{"formula": "Ti4IrAg", "sg": "P4/mmm", "xc": "HSE06", "volume per atom [Å^3/atom]": 16.3}
{"formula": "BaMgSbH", "sg": "P3m1", "xc": "PET-OMat-S (machine-learned potential)", "volume per atom [Å^3/atom]": 26.0}
{"formula": "rhombohedral Al9LaSc2", "sg": "#166", "xc": "PBEsol", "volume per atom [Å^3/atom]": 18.6}
{"formula": "Hf4Au4InGa3", "sg": "P-43m", "case": "at 4 GPa", "xc": "PBEsol", "volume per atom [Å^3/atom]": 19.7}
{"formula": "monoclinic Au2CsK2P2Rb", "sg": "#6", "case": "-2% biaxial strain in the (001) plane", "xc": "PBEsol", "volume per atom [Å^3/atom]": 29.3}
{"formula": "orthorhombic CdHg4STe4", "sg": "#44", "xc": "PET-OMat-S (machine-learned potential)", "volume per atom [Å^3/atom]": 34.6}
{"formula": "tetragonal AlPd6Ta", "sg": "#123", "xc": "MACE-MPA-0 (machine-learned potential)", "volume per atom [Å^3/atom]": 15.3}
{"formula": "monoclinic AsBiTe3", "sg": "#11", "xc": "PBEsol", "volume per atom [Å^3/atom]": 31.9}
{"formula": "monoclinic HIK2Se", "sg": "#11", "xc": "PBEsol", "volume per atom [Å^3/atom]": 32.0}
{"formula": "orthorhombic IrTa", "sg": "#63", "xc": "r2SCAN", "volume per atom [Å^3/atom]": 16.4, "lab value": "IrTa (Pmma): volume = 15.47 Å³/atom (diffraction)"}
{"formula": "SrAg2GaIn", "sg": "Imm2", "xc": "rev-vdW-DF2", "volume per atom [Å^3/atom]": 23.6}
{"formula": "monoclinic Li2O4RhY", "sg": "#10", "xc": "SevenNet-l3i5 (machine-learned potential)", "volume per atom [Å^3/atom]": 10.9}
{"formula": "monoclinic AlCoSi", "sg": "#11", "xc": "MACE-MPA-0 (machine-learned potential)", "volume per atom [Å^3/atom]": 13.7}
{"formula": "hexagonal GaIrNb", "sg": "#189", "xc": "PET-OMat-S (machine-learned potential)", "volume per atom [Å^3/atom]": 15.8}
{"formula": "triclinic ClHgI2", "sg": "#1", "xc": "rVV10", "volume per atom [Å^3/atom]": 36.2}
{"formula": "tetragonal GeMg3Se4", "sg": "#121", "xc": "PBEsol", "volume per atom [Å^3/atom]": 27.3}
{"formula": "Ta5MoPt2", "sg": "P-4m2", "xc": "r2SCAN", "volume per atom [Å^3/atom]": 16.9}
{"formula": "tetragonal AgAu2CuIn8", "sg": "#139", "xc": "MACE-MPA-0 (machine-learned potential)", "volume per atom [Å^3/atom]": 24.3}
{"formula": "CsPbInCl6", "sg": "P312", "xc": "AM05", "volume per atom [Å^3/atom]": 37.7}
{"formula": "monoclinic AgAu2RbSe2", "sg": "#12", "xc": "r2SCAN", "volume per atom [Å^3/atom]": 30.1}
{"formula": "Al4BiAsSb2", "sg": "R3m", "xc": "PET-OMAD-S (machine-learned potential)", "volume per atom [Å^3/atom]": 28.1}
{"formula": "tetragonal Al4AsP3", "sg": "#115", "case": "-0.8% uniaxial strain along [100]", "xc": "GFN1-xTB (tight binding)", "volume per atom [Å^3/atom]": 21.4}
{"formula": "cubic methane (CH4)", "sg": "#217", "case": "at 2 GPa", "xc": "r²SCAN+D3(BJ)", "remark": "doubtful: two programs disagree under rVV10", "volume per atom [Å^3/atom]": 7.3}
{"formula": "Ag2Al2Se2TeS", "sg": "P1", "xc": "mBEEF", "volume per atom [Å^3/atom]": 25.4}
{"formula": "tetragonal vanadium mononitride (VN)", "sg": "#109", "xc": "PET-OMAD-S (machine-learned potential)", "volume per atom [Å^3/atom]": 8.3, "lab value": "VN (Fm-3m): volume = 8.77 Å³/atom (diffraction)"}
{"formula": "monoclinic B4NiW3", "sg": "#8", "xc": "HSE06", "volume per atom [Å^3/atom]": 9.9}
{"formula": "KI2", "sg": "C2/m", "xc": "r2SCAN", "volume per atom [Å^3/atom]": 48.9}
{"formula": "CaLa", "sg": "P-3m1", "xc": "r²SCAN+SOC", "volume per atom [Å^3/atom]": 40.8}
{"formula": "monoclinic AuCl2Cs4H", "sg": "#10", "case": "+1.5% uniaxial strain along [010]", "xc": "PET-MAD-S 1.6 (machine-learned potential)", "volume per atom [Å^3/atom]": 41.9}
{"formula": "Sr2Cr3As2O2", "sg": "I-4m2", "case": "at 4 GPa", "xc": "r²SCAN+rVV10", "volume per atom [Å^3/atom]": 15.9}
{"formula": "tetragonal titanium trialuminide (TiAl3)", "sg": "#123", "xc": "BEEF-vdW", "volume per atom [Å^3/atom]": 16.3}
{"formula": "rhombohedral As5Ga4In", "sg": "#160", "xc": "PBEsol", "volume per atom [Å^3/atom]": 23.7}